1. Sn₄Mg₇Sr₃ [C2/m, no. 12]: r2SCAN volume 27.4 Å³ per atom
2. ZrF₄ [P-1, no. 2]: r2SCAN volume 12.4 Å³ per atom [lab value: ZrF4 (P42/m): volume 12.04 Å³/atom (293 K, diffraction)]
3. Zn₂CuZr₃ [P4/mmm, no. 123]: r2SCAN volume 18.0 Å³ per atom
4. NpLa₂Na₃Se₆ [C2/m, no. 12]: r2SCAN+rVV10 volume 27.6 Å³ per atom
5. Ag3Mn4ZrO12 [Im-3]: r2SCAN+U volume 10.3 Å³ per atom
6. ScNiIn [Pmma]: r2SCAN volume 17.8 Å³ per atom
7. NiGdB₅O₁₀ [P2₁/c, no. 14]: r2SCAN+U volume 8.9 Å³ per atom [lab value: volume 8.91 Å³/atom (diffraction)]
8. CoZr₂Hf [Pnma, no. 62]: r2SCAN volume 19.9 Å³ per atom
9. AuKS₅ [Ibam, no. 72]: r2SCAN volume 25.6 Å³ per atom [lab value: volume 24.59 Å³/atom (diffraction)]
10. AgPd₅Ba₈ [I-4, no. 82]: r2SCAN volume 34.6 Å³ per atom
11. InZnPtNi [F-43m, no. 216]: r2SCAN volume 14.9 Å³ per atom
12. ZrPdGa5 [P4/mmm]: r2SCAN volume 17.3 Å³ per atom